First-principles data

When ordered Hg$_{0.5}$Zn$_{0.5}$S(11$\bar{2}$0) in R3m, rhombohedral (5.9 Å film) is calculated with DFT (PBEsol), the surface energy γ is 0.34 J m⁻².

We ran HISS on HgZnSeTe(11$\bar{2}$0) in P3m1, trigonal (4.3 Å film) and found that its calculated minimum direct energy gap is 2.973 eV.

When NaCdAs(001) in Pnma, orthorhombic (8.0 Å film) is calculated with PET-MAD-S 1.6 (machine-learned potential), the surface energy γ is 0.51 J m⁻².

We ran HISS on Ru$_3$Ir$_2$NiAl$_2$(110) in P4/mmm, tetragonal (9.6 Å film) and found that its calculated energy gap is 0.00 eV.

When the (100) surface of AgInBi in Immm (8.3 Å film) is calculated with DFT (PBEsol), the E$_{vac}$ − E$_F$ is 4.19 eV.

When a two-dimensional (2D) nanosheet of Li$_2$OsCl$_6$ in R$\bar{3}$, rhombohedral (1 layer) is calculated with TM (remark: doubtful: it includes the strain energy of another functional's geometry), the ΔE$_f$ is -1.12 eV per atom.

When Ca$_3$Mg$_6$SbP$_2$As$_3$ in P31m, trigonal is calculated with DFT (PBEsol), the excess enthalpy over a mechanical mixture of P3m1 CaMg$_2$PAs and P3m1 CaMg$_2$SbAs is 4.778 meV/atom and the orientationally averaged effective hole mass (harmonic average) is 0.259 m_e.

We ran DFT (PBEsol) on CdZn$_3$S$_3$Se in Cm, monoclinic and found that its orientationally averaged effective hole mass (harmonic average) is 0.358 m_e, its Hill-averaged shear modulus G$_H$ is 26.90 GPa, its E$_{VRH}$ is 71.51 GPa, its VRH Poisson's ratio is 0.329 and its polycrystalline longitudinal sound velocity is 4.733 km s⁻¹.

When Cd5Se3Te2 in Imm2 is calculated with HSE06 hybrid DFT, the calculated energy gap is 1.16 eV. When CdSe0.6Te0.4 (hexagonal, P63mc) is measured, the band gap is 1.55 eV (film, optical absorption).

When a neutral Sc antisite on the Rh site in Sc$_5$Rh$_2$Au in Fmmm, orthorhombic (32-atom cell) is calculated with r2SCAN-L, the average DOS within approximately ±0.4 eV of the Fermi level is 1.074 states/eV per atom.

When cobalt metagermanate(001) in C2/c, monoclinic (4.9 Å film) is calculated with DFT (PBEsol), the ionization energy is 5.38 eV.

We ran HSE06 hybrid DFT on Mn incorporated on the Al sublattice (next to 1 C and 3 N) in Al$_6$C$_3$N$_2$ in R$\bar{3}$m, rhombohedral (1 in 24) and found that its calculated widest DOS gap near the Fermi level E$_F$ is 0.566 eV, its calculated E$_{LUMO}$ − E$_{HOMO}$ is 0.000 eV, its total spin magnetic moment of the cell is 4 μ_B and its maximum site-projected spin moment is 4.185 μ_B.